vdW-DF3-opt1 gives a two-dimensional structure of Al1 Ga1 S1 Se1 (space group P3m1, No. 156) (1 layer) a calculated smallest direct gap of 2.399 eV.
r²SCAN gives the Cd1 Cs1 F5 K2(010) surface (space group Immm, No. 71) (9.6 Å film) a calculated smallest direct gap of 4.133 eV.
HSE06 predicts that a (001) slab of indium(I) tetraiodoindate(III) (space group Pnna, No. 52) (11.0 Å film) has a calculated smallest direct gap of 3.015 eV.
HISS predicts that the Ga1 H2 K1(001) surface (space group Cmcm, No. 63) (9.0 Å film) has a calculated smallest direct gap of 1.053 eV.
PBEsol gives a (112̄0) slab of Cd2 Hg1 Mg1 Te4 (about 9 Å thick) a calculated smallest direct gap of 1.349 eV.
HSE12 predicts that Cd3HgS2Se2 (space group R3m) has a calculated smallest direct gap of 1.415 eV and a hole mass (harmonic mean over directions) of 0.290 m_e.
HISS predicts that the (11-20) surface of HgZn2S2Se (space group R3m) (7.9 Å film) has a calculated smallest direct gap of 2.732 eV.
HSE12 gives Sc2CF2 (space group R-3m) a calculated smallest direct gap of 2.717 eV.
HISS predicts that the Hg2 Mg1 S4 Zn1(112̄0) surface (space group R3m, No. 160) (8.0 Å film) has a calculated smallest direct gap of 2.910 eV.
HISS gives the elemental silicon(110) surface (space group P2₁/m, No. 11) (9.7 Å film, hydrogen-capped) a calculated smallest direct gap of 2.381 eV. As measured, bulk Si (phase not stated) has a smallest direct gap of 3.4 eV (4 K).
HISS gives the monoclinic zirconium(IV) oxide(110) surface (space group P2₁/c, No. 14) (3.6 Å film) a calculated smallest direct gap of 6.207 eV. Experiment gives bulk ZrO2 (monoclinic, P21/c) a smallest direct gap of 5.3 eV (electron energy loss spectroscopy).
HSEsol+SOC predicts that a (112̄0) slab of As1 Cu1 Mg1 (about 8 Å thick (on the ordered crystal's own axes)) has a calculated smallest direct gap of 0.661 eV.
LAK predicts that Ge2 Si5 (space group C2/m, No. 12) has a calculated smallest direct gap of 1.202 eV.
HSEsol predicts that Cu2 Mg1 Se2 (space group R3̄m, No. 166) has a calculated smallest direct gap of 1.271 eV and a hole mass (harmonic mean over directions) of 0.475 m_e.
HSE06 gives the Hg2 Mg1 Te5 Zn2(112̄0) surface (space group R3m, No. 160) (6.7 Å film) a calculated smallest direct gap of 2.053 eV.
HSE06 predicts that a (100) slab of Ba2 F6 Mg1 (about 8 Å thick (on the ordered crystal's own axes)) has a calculated smallest direct gap of 7.668 eV.